DFT results

Within optB88-vdW, cubic cadmium thioindate is found to have a formation energy per atom of -0.67 eV per atom.
spinel trinickel tetrasulfide was studied in optB88-vdW, where its V/N equals 15.2 Å^3/atom. In the lab, it shows a volume of 15.10 Å³/atom (diffraction).
B1 Li1 O3 Sr1 in P2$_{1}$/c was studied in vdW-DF-cx, where its V/N equals 11.7 Å^3/atom. In the lab, B1 Li1 O3 Sr1 (P21/c) shows a volume of 11.64 Å³/atom (diffraction).
Al3 H6 K1 O14 S2 in R$\bar{3}$m was studied in r2SCAN+D4, where its formation energy per atom equals -2.03 eV per atom. Measurements on it find a formation enthalpy of -5169.7 kJ/mol (298.15 K).